Simulation summary

formula  symmetry  method  remark  cell volume per atom [A^3/atom]  experimental value
monoclinic La₅Ag₄  C2/m, #12  PBEsol  -  28.4  -
monoclinic ZnCd₄Se₂S₃  C2, #5  r2SCAN  -  25.5  -
orthorhombic Li₃Zn₅Ag₆  Amm2, #38  PBEsol  doubtful: it relaxed to a cell whose proportions differ from the given one's by over 8%  14.8  -
Ge3Si  Pmm2  r2SCAN  -  22.0  -
triclinic Ir₂Pt₂Cu₃  P1̄, #2  PBEsol  -  13.4  -
orthorhombic IrCuAl₂  Cmme, #67  SevenNet-l3i5 (machine-learned potential)  -  13.6  -
monoclinic CsNaCuP  P2₁/m, #11  MACE-MPA-0 (machine-learned potential)  -  28.7  -
triclinic Na₂In₂AsP  P1̄, #2  r2SCAN  -  26.1  -
orthorhombic Hf₄SiC₂  Cmcm, #63  r2SCAN  -  15.4  -
monoclinic Al₅As₃Sb₂  Cm, #8  PET-OMat-S+D3(BJ) (machine-learned potential)  -  25.2  -
orthorhombic Mo₂CoNi₂Si₄  Imm2, #44  vdW-DF2  -  15.2  -
triclinic Ag₄Hg₂Ge₂TeS₃Se₄  P1, #1  PET-OMat-S+D3(BJ) (machine-learned potential)  -  25.3  -
HfTi2MoN4  P-3m1  PET-OMAD-S (machine-learned potential)  -  10.1  -
orthorhombic TiCoP  Pnma, #62  r2SCAN  -  12.0  -
hexagonal ScAgZn₄  P6₃mc, #186  PET-OMat-S (machine-learned potential)  -  16.4  -
monoclinic ZrTiSiGe  Pm, #6  PBEsol  -  16.5  -
monoclinic CoPd  P2₁/m, #11  PET-OMat-S (machine-learned potential)  -  13.3  -
rhombohedral Sc₄Pd₂Al  R3̄m, #166  PET-OMat-S (machine-learned potential)  -  20.4  -
rhombohedral Zr₆AlN  R3̄, #148  PBEsol  -  19.3  -
Zn2TaN3  C2/m  PET-OMAD-S (machine-learned potential)  -  10.3  -
rock-salt CdS  Fm3̄m, #225  r2SCAN  -  20.3  CdS (F-43m): volume = 24.81 Å³/atom (diffraction)
triclinic V₉Te₈  P1, #1  PBEsol  -  19.9  -
Y3Ag8  C2/m  MACE-MPA-0 (machine-learned potential)  -  20.9  -
monoclinic Sc₃ZrO₆  P2₁/m, #11  r2SCAN  -  11.1  -
cubic ZnGaBi  F4̄3m, #216  SevenNet-0 (machine-learned potential)  -  25.5  -
tetragonal SiS₂  P4₂/nmc, #137  rev-vdW-DF2  -  20.8  SiS2 (I-42d): volume = 21.34 Å³/atom (diffraction)
tetragonal MgSc₅Ir₄  P4/mmm, #123  PET-MAD-S 1.6 (machine-learned potential)  -  18.2  -
tetragonal Ni₄Ag₃  I4/mmm, #139  MACE-MPA-0 (machine-learned potential)  -  14.0  -
tetragonal Ni₆SbTe₂  I4mm, #107  PBEsol  -  14.8  -
orthorhombic Ca₂Ni  Cmcm, #63  PBEsol  -  27.0  -
monoclinic Y₄Sc₂O₉  P2₁/c, #14  MACE-MPA-0+D3(BJ) (machine-learned potential)  -  14.5  -
orthorhombic YZn₄In  Cmmm, #65  r2SCAN  -  18.3  -